zinc-blende aluminum phosphide, P-site Te, 1-in-16 replacement by PBE+D3 (remark: doubtful) => net spin moment of the cell 0.092 μB, largest spin moment on one atom 0.001 μB
PdAuCuSn₂ (space group P3m1) by PET-OMAD-S (machine-learned potential) => elastic constant C44 14.32 GPa, Poisson's ratio (Hill average) 0.418, longitudinal speed of sound in a polycrystal 3.453 km/s, transverse speed of sound in a polycrystal 1.298 km/s, elastic Debye temperature 165.4 K
W₄As₄IBr₃ (space group Pm) by DFT (LDA) (remark: doubtful: it includes the strain energy of another functional's geometry) => formation energy -0.05 eV/atom
Ge₆SiC (space group P3m1), Si-site Mn, 1-in-4 replacement by DFT-PBE => density of states within about 0.4 eV of the Fermi level 0.161 states/eV per atom, spin polarisation near the Fermi level 22.94 %, net spin moment of the cell 3.318 μB, largest spin moment on one atom 3.093 μB
Sc₂SeTe₂, two-dimensional (2D) nanosheet by DFT-PBEsol (remark: doubtful) => ionization energy 5.32 eV
WSSe (space group R3m), two-dimensional (2D) nanosheet, 3L by DFT-HSE06 (remark: doubtful) => ionization energy 3.98 eV
TaWS₃Se (space group P3m1), Ta-site vanadium, 1-in-4 replacement by MACE-MPA-0 (machine-learned potential) (remark: doubtful: it includes the strain energy of another functional's geometry) => substitution energy 0.45 eV
NiAs-type chromium antimonide by MACE-MPA-0 (machine-learned potential) => volume 21.2 Å³/atom; vs measured: volume 19.88 Å³/atom (diffraction)
MgSn₅O₆ (space group Pmm2), two-dimensional (2D) nanosheet, 2L by HSE06@PBE (remark: doubtful) => ionization energy 4.36 eV
Sc3InAlN5 (space group R3m), Hg substituting for Al, 1 in 4 by revPBE (remark: doubtful: it includes the strain energy of another functional's geometry) => substitution energy 5.69 eV
Sn2S2SeTe (space group Cm), sheet, 2 layers by DFT (LDA) => density of states within about 0.2 eV of the Fermi level 0.195 states/eV per atom
CuPt-ordered In₀.₅Al₀.₅P, (112̄0) facet, film thickness 8.1 Å by WC => ionization energy 5.72 eV